1. Cd₂HgS₃ (space group Imm2), ε_biax = -2.25% in the (001) plane: HSE06@PBE calculated lowest direct band-gap energy E_dir 1.420 eV
2. LaTiSbO₆ (space group P312): SevenNet-l3i5 (machine-learned potential) mean atomic volume 13.9 Å3/atom
3. Ba₃Sr₂Mn₅O₁₅ (space group P3̄m1): PBE+U E_form -2.46 eV atom⁻¹
4. Sr₂HfZrO₆ (space group I4/m): PBE (remark: doubtful) hole effective mass mh* harmonically averaged over directions 2.557 m_e
5. SnIn₂Se₄, two-dimensional crystal: PET-OMat-S (machine-learned potential) (remark: doubtful: it includes the strain energy of another functional's geometry) E_form -0.47 eV atom⁻¹
6. GaAl₃N₄ (space group P4̄3m), ε_biax = +1.6% in the (001) plane: GW (G0W0 from PBE) calculated bandgap energy 4.50 eV [observed: Al0.75Ga0.25N (alloy, wurtzite, P63mc): band gap 5.25 eV (film, 300 K, deep-UV photoluminescence)]
7. InGaN₂ (space group P3m1): SevenNet-l3i5 (machine-learned potential) modulus of rigidity (Hill average) 63.99 GPa, VRH Young's modulus 166.7 GPa, C11 228.3 GPa, C12 105.4 GPa, C13 81.68 GPa, C33 273.5 GPa
8. BiInSb₂Te₆ (space group Cm): PBE+D3(BJ) (remark: doubtful) DOS within ~0.2 eV of EF 0.070 states/eV per atom
9. Ga3ScO6 (space group R3): GFN1-xTB (tight binding) (remark: without LO-TO splitting) highest phonon wavenumber at q = 0 (without LO–TO splitting) 591 cm^-1
10. TiPdSi₂ (space group P2₁/m): LDA mean atomic volume 14.4 Å3/atom
11. ZrOSe (space group P4/nmm): LDA (VWN) calculated lowest direct band-gap energy E_dir 0.449 eV
12. In₂Si₂O₇ (space group C2/m), ε_biax = -1% in the (001) plane: HSE06@PBE calculated lowest direct band-gap energy E_dir 4.773 eV